SrAgAsO4 in Cmcm, no. 63
functional: DFT-r2SCAN
volume: 15 A^3/atom

Al4SbBi3 in P-43m, no. 215
functional: rSCAN
directional harmonic mean hole mass ⟨1/m_h*⟩⁻¹: 0.069 m₀

ordered Cd0.2Zn0.8Se in I-4m2, no. 119
functional: optB88-vdW
theoretical energy gap: 0.9 eV
experimental value: Cd0.2Zn0.8Se (alloy, zincblende, F-43m): band gap = 2.37 eV (film, 300 K, spectroscopic ellipsometry)

ordered AgAlS1.5Te0.5 in C2, no. 5
functional: r2SCAN0
volume: 23 A^3/atom

Ba2MgS2Br2 in I4/mmm, no. 139, (100) plane strained biaxially by -2%
functional: DFT-PBEsol
volume: 28 A^3/atom

Pt2Cu2AsPS4 in Cm, no. 8, external pressure of 12 GPa
functional: MACE-MPA-0 (machine-learned potential)
volume: 16 A^3/atom

Ba2MgInAl6 in C222, no. 21
functional: MS2
formation energy per atom: -0.3 eV/atom

TaAgAl in P4/nmm
functional: rMS-RPBEl
remark: doubtful: it includes the strain energy of another functional's geometry
formation energy per atom: -0.1 eV/atom

burnt lime in P63/mmc, no. 194
functional: PET-OMAD-S (machine-learned potential)
G_Hill: 35.74 GPa
polycrystalline Young's modulus (Hill): 94.94 GPa
ΔE relative to the B1 phase: 86.62 meV/atom
ν (Hill average): 0.328
experimental value: CaO (Fm-3m): shear modulus = 81 GPa, Young's modulus = 181 GPa (polycrystal, 273 K), Poisson's ratio = 0.22 (polycrystal, 273 K)

YMgLa2 in Fm-3m, no. 225
functional: DFT-PBEsol
remark: without LO-TO splitting
maximum zone-center phonon frequency (no LO-TO splitting): 186 1/cm

TaReMoP3 in Cm, no. 8
functional: PET-MAD-S 1.6 (machine-learned potential)
remark: without LO-TO splitting
maximum zone-center phonon frequency (no LO-TO splitting): 406 1/cm

ordered Si0.3Ge0.7 in R3m, no. 160, (0001) plane strained biaxially by +2%
functional: r2SCAN+SOC
theoretical minimum vertical band gap: 0.326 eV

LiLu2NbO6 in R3, on the lattice of LiSc2NbO6
functional: DFT (LDA)
theoretical minimum vertical band gap: 3.813 eV

ordered BeSn0.5Si0.5P2 in I-4, no. 82, (001) plane strained biaxially by +1%
functional: DFT-r2SCAN
strain component in the direction normal to (001): -0.761 %

NdOs2Al2B in P4/mmm
functional: DFT-PBEsol
remark: doubtful
lattice parameter c: 5.523 Å

Sr4ZrPb3O12 in P-1, no. 2
functional: DFT-HSE06
theoretical energy gap: 2.3 eV

CuAlTe2 in P-4m2
functional: DFT-r2SCAN
theoretical energy gap: 1.1 eV
experimental value: CuAlTe2 (I-42d): band gap = 2.06 eV (approximate)

Ba2SeH2 in I4/mmm
functional: DFT-PBEsol
bulk modulus K: 38 GPa

CsCdTlCl6 in P312, no. 149, (0001) plane strained biaxially by -1.5%
functional: r2SCAN+rVV10
volume: 34 A^3/atom

ScPtCuIn in F-43m
functional: optB88-vdW
volume: 17 A^3/atom

Hf2VW in Fm-3m, no. 225, with the lattice vectors of Nb2VW
functional: DFT-r2SCAN
D(E) averaged from about 0.2 eV below to about 0.2 eV above E_F: 0.953 states/eV per atom
mean Fermi velocity ⟨v_F⟩: 4.614 10⁵ m/s
spin polarization P close to the Fermi level: 4.64 %
largest atomic spin magnetic moment: 2.248 Bohr magnetons

ordered HgS0.25Te0.75 in C2/m, no. 12, with the lattice vectors of Sn4STe3
functional: DFT-PBEsol
D(E) averaged from about 0.2 eV below to about 0.2 eV above E_F: 0.536 states/eV per atom

In3GaS4 in Cmcm
functional: DFT-HSE06
formation energy per atom: -0.6 eV/atom

IrPTe in P213, no. 198
functional: DFT-PBEsol
m_e*: 0.57 m₀

Hf4AgCu in P4/mmm
functional: DFT-PBEsol
bulk modulus K: 128 GPa

Ge4C in R3m, no. 160
functional: optPBE-vdW
theoretical energy gap: 0.0 eV

ordered AgGa0.5Al0.5O2 in Pnnm, no. 58
functional: DFT-PBEsol
remark: without LO-TO splitting
maximum zone-center phonon frequency (no LO-TO splitting): 711 1/cm

LaMnSbO6 in P312, no. 149, -3% biaxial strain in (10-10), no Poisson relaxation
functional: DFT-PBEsol
remark: without LO-TO splitting
maximum zone-center phonon frequency (no LO-TO splitting): 713 1/cm

CdPdAu6 in I4/mmm, at 4 GPa
functional: DFT (LDA)
remark: doubtful
D(E) averaged from about 0.2 eV below to about 0.2 eV above E_F: 0.280 states/eV per atom

Ag2CaCl4 in C2/m, no. 12
functional: DFT-r2SCAN
mean distance d_avg of the 4 nearest atoms from the Ag site: 2.640 Å

L12 Ag3In
functional: HSE12
remark: doubtful: the k-mesh, or the interpolation on it, may be too coarse
D(E) averaged from about 0.2 eV below to about 0.2 eV above E_F: 0.232 states/eV per atom
mean Fermi velocity ⟨v_F⟩: 15.01 10⁵ m/s

Bi2Pd in Fm-3m, no. 225
functional: WC+SOC
D(E) averaged from about 0.2 eV below to about 0.2 eV above E_F: 0.373 states/eV per atom
mean Fermi velocity ⟨v_F⟩: 6.605 10⁵ m/s